DFT results

SCAN+rVV10 run on SiGe₄C₃ (space group I4̄2m), ε_biax = +1.5% in the (100) plane finished: energy relative to the unstrained structure = 5.598 meV atom⁻¹, ⟨σ∥⟩ (tension positive) = 4.130 GPa
DFT (r2SCAN) run on ordered Hg₀.₅Zn₀.₅Se (space group Cm) (remark: doubtful: it includes the strain energy of another functional's geometry) finished: total energy with respect to the Cm configuration with 58% unlike-atom pairs = 20.34 meV atom⁻¹
r2SCAN+D3(BJ) run on Sr₂CaBr₆ (space group C2/m) finished: volume per atom = 33.9 Å^3/atom
DFT (r2SCAN) run on hexagonal K₃Bi (space group P6₃/mmc) finished: min. optical phonon freq. at Γ (imag. as negative) = 29.35 1/cm
PET-MAD-S 1.6 (machine-learned potential) run on InF₃ (space group R3̄c) finished: volume per atom = 14.5 Å^3/atom; vs measured: volume 15.19 Å³/atom (diffraction)
SCAN run on FePt (space group Pm3̄m) (remark: not the ground state) finished: volume per atom = 13.7 Å^3/atom; vs measured: FePt (P4/mmm): volume 13.70 Å³/atom (diffraction)
PET-OMat-S (machine-learned potential) run on Ba₂SrScO₆ (space group Fm3̄m) finished: min. optical phonon freq. at Γ (imag. as negative) = -139.0 1/cm
hybrid DFT (HSE06) run on Li4NiN2 (space group Immm) (remark: not the ground state) finished: min. optical phonon freq. at Γ (imag. as negative) = 162.3 1/cm
r2SCAN+rVV10 run on NbWMoSe₆ (space group Cm) finished: ΔEf = -0.78 eV atom⁻¹
PET-OMat-S (machine-learned potential) run on Ta₆NbWC₄N₄ (space group Fmm2) finished: volume per atom = 11.1 Å^3/atom
AM05 run on Mn₃Ni (space group Pm3̄n) (remark: doubtful: it includes the strain energy of another functional's geometry) finished: ΔEf = 0.00 eV atom⁻¹
HSE06+D3(BJ) run on joséite-B (Bi₄Te₂S) finished: volume per atom = 30.4 Å^3/atom